Calculated properties

With PET-MAD-S 1.6 (machine-learned potential), we obtain for Mg2YAs2 (P-3m1) a Voigt–Reuss–Hill shear modulus of 35.57 GPa, an isotropic Young's modulus in the Voigt–Reuss–Hill (VRH) scheme of 89.91 GPa, an elastic modulus C$_{11}$ of 109.0 GPa, an elastic modulus C$_{12}$ of 45.84 GPa, an elastic modulus C$_{13}$ of 41.10 GPa and an elastic modulus C$_{33}$ of 98.68 GPa.

With PBEsol0, we obtain for KVS2O8 (R-3) (remark: doubtful) a theoretical largest eigenvalue gap in the neighborhood of the Fermi level of 3.978 eV.

With AM05, we obtain for rhodium-site silver ($\mathrm{Ag_{Rh}}$) in tetragonal ScRhPtSn (I$\bar{4}$m2, #119) (1 out of 8) a DOS within ~0.4 eV of E$_F$ of 0.537 states/eV per atom.

With BEEF-vdW, we obtain for the tetragonal YZnNiGe$_2$ (100) surface (I$\bar{4}$m2, #119) (8.0 Å slab) a work function Φ of 4.20 eV.

With OFR2, we obtain for hafnium-site niobium ($\mathrm{Nb_{Hf}}$) (site 1 of 2) in tetragonal Hf$_3$ZrC$_4$ (P4/mmm, #123) (1 out of 12) a DOS within ~0.4 eV of E$_F$ of 0.152 states/eV per atom.

Calculations on rhombohedral Ga$_4$Al$_3$N$_7$ (R3m, #160) with PET-OMat-S (machine-learned potential) yield a Voigt–Reuss–Hill shear modulus of 113.8 GPa, an isotropic Young's modulus in the Voigt–Reuss–Hill (VRH) scheme of 281.1 GPa, an elastic modulus C$_{11}$ of 358.0 GPa, an elastic modulus C$_{12}$ of 101.9 GPa, an elastic modulus C$_{13}$ of 70.69 GPa and an elastic modulus C$_{33}$ of 389.9 GPa.

Calculations on the neutral hydrogen self-interstitial ($\mathrm{H_{i}}$) in cubic KBaCoH$_6$ (F$\bar{4}$3m, #216) (periodic cell with 36 atoms) with r2SCAN+rVV10 yield a total spin moment per cell of 1 μB and a maximum local spin moment of 0.631 μB.

Experimentally, MgCu2SiS4 (Pmn21) has a volume of 18.83 Å³/atom (293 K, diffraction). Calculations on tetragonal MgCu$_2$SiS$_4$ (I$\bar{4}$2m, #121) with PBEsol yield a V/N of 18.3 Å³/atom.